AM05 run on LaCuSnS₃ (No. 11), (001) plane strained biaxially by -1% finished: calculated VBM–CBM gap = 1.2 eV
r2SCAN+SOC run on Rh2CuAl (Fm-3m) finished: mean density of states in a window of roughly ±0.2 eV centred on EF = 0.895 states/eV per atom
MS1 run on Cs₂NaCdF₆ (No. 225), ε_biax = +3.6% in the (001) plane, all other strains zero finished: mean density of states in a window of roughly ±0.2 eV centred on EF = 0.900 states/eV per atom, total energy per atom referenced to zero strain = 8.734 meV/atom, ⟨σ∥⟩ (tension positive) = 2.235 GPa
r²SCAN run on Ba₃Sr₄O₇ (No. 71), uniaxial strain ∥ [001]: -3.6%, transverse dimensions constant finished: total energy per atom referenced to zero strain = 11.73 meV/atom, uniaxial stress (+ tensile, − compressive) = -5.692 GPa
r²SCAN run on Si₃CO₈ (No. 5) finished: electron effective mass = 0.59 m0
HSE run on HfTaB₄ (No. 191) finished: mean density of states in a window of roughly ±0.2 eV centred on EF = 0.176 states/eV per atom
N12 run on KNa₄CuO₂Se (No. 123) finished: electron effective mass = 0.57 m0
GGA-PBEsol run on SrPdCuZn (No. 160) (remark: without LO-TO splitting) finished: top zone-centre optical mode = 223 cm⁻¹
HISS+SOC run on BaSbO₃ (No. 148), ε_biax = -2.25% in the (11-20) plane, all other strains zero finished: lowest optical-branch frequency at the BZ center (negative for an imaginary mode) = 49.98 cm⁻¹
r²SCAN run on AlGaN2 (R3m), +0.8% biaxial strain in the (0001) plane finished: strain component in the direction normal to (0001) = -0.308 %
PBEsol+D3(BJ) run on CsClBr6 (R-3m) finished: calculated lowest direct band-gap energy E_dir = 1.369 eV
HSE run on IrPtAl₂ (No. 225) finished: atomic volume = 14 Å^3/atom
GGA-PBEsol run on OII-HfO₂, (001) plane strained biaxially by +1.2% finished: calculated lowest direct band-gap energy E_dir = 3.328 eV [measured: unstrained HfO2 (phase not stated): smallest direct gap = 5.9 eV]
GGA-PBEsol run on NaAlSiSe₄ (No. 82), using the AgAlSiSe₄ cell parameters finished: calculated lowest direct band-gap energy E_dir = 2.640 eV
r2SCAN+D3(BJ) run on Sb₂SSeTe (No. 11), (010) plane strained biaxially by +1% finished: maximum distance from Sb to its first-shell neighbors = 3.214 Å, strain component in the direction normal to (010) = -0.301 %
PBEsol+D3 run on Li₂CdSnSe₂Te₂ (No. 5) finished: atomic volume = 28 Å^3/atom
r²SCAN run on In₂B₂PSb₃ (No. 156) finished: lowest optical-branch frequency at the BZ center (negative for an imaginary mode) = 29.48 cm⁻¹
PET-MAD-S 1.6 (machine-learned potential) run on La₂SbTe (No. 160) finished: enthalpy of formation = -1.7 eV/atom
SG4 run on V₂MoSi (No. 40) finished: atomic volume = 13 Å^3/atom
WC run on wurtzite BeTe, (11-20) plane strained biaxially by +0.75% finished: calculated VBM–CBM gap = 2.1 eV [measured: unstrained BeTe (zincblende, F-43m): band gap = 2.7 eV]
MACE-MPA-0+D3(BJ) (machine-learned potential) run on Sc2MoN4 (Fddd) finished: atomic volume = 13 Å^3/atom
r²SCAN run on TaRu₅Si₄ (No. 123) finished: atomic volume = 13 Å^3/atom
HSE run on Ir₂CuAl (No. 99), using the Ag₂CuAl cell parameters finished: mean density of states in a window of roughly ±0.2 eV centred on EF = 0.596 states/eV per atom, mean Fermi velocity ⟨vF⟩ = 4.287 10⁵ m/s
HSE run on ZrMoNbN3 (P3m1) finished: lowest optical-branch frequency at the BZ center (negative for an imaginary mode) = 114.2 cm⁻¹
B1WC run on 4H-SiC (P63mc) finished: calculated VBM–CBM gap = 3.2 eV [measured: band gap = 3.3 eV (4H)]
PET-OMAD-S (machine-learned potential) run on SbTe₂Se₃ (No. 6) finished: modulus of rigidity (Hill average) = 12.14 GPa, Young's modulus (Voigt–Reuss–Hill average) = 33.43 GPa, highest zone-center phonon frequency of the computed cell = 181.5 cm⁻¹, isotropic Poisson ratio (VRH) = 0.376, longitudinal wave speed cL in a polycrystal = 3.087 km s⁻¹, polycrystalline shear wave velocity = 1.375 km s⁻¹
TASK run on Sr₄ZnCdBi₄ (No. 8), (001) plane strained biaxially by +1.2% finished: calculated lowest direct band-gap energy E_dir = 0.827 eV
PET-OMat-S (machine-learned potential) run on InGa₃P₃Sb (No. 156), under 2 GPa (remark: without LO-TO splitting) finished: top zone-centre optical mode = 363 cm⁻¹
PET-OMAD-S (machine-learned potential) run on Ru2CuAl3 (Cmmm), at 2.5 GPa (remark: without LO-TO splitting) finished: top zone-centre optical mode = 399 cm⁻¹
HSE run on RbCdSbBr3Cl3 (P1) finished: enthalpy of formation = -1.2 eV/atom
PET-OMAD-S (machine-learned potential) run on RbCsMgBrCl₃ (No. 107), (001) plane strained biaxially by +2% finished: lowest optical-branch frequency at the BZ center (negative for an imaginary mode) = 44.91 cm⁻¹
PET-MAD-S 1.6 (machine-learned potential) run on stannite CuZn₂InS₄, ε_[110] = +0.8%, uniaxial (remark: without LO-TO splitting) finished: top zone-centre optical mode = 326 cm⁻¹